hexagonal silica [P6222] | SevenNet-l3i5 (machine-learned potential) | atomic volume: 14.0 Å3/atom [experiment: volume 13.23 Å³/atom (diffraction)]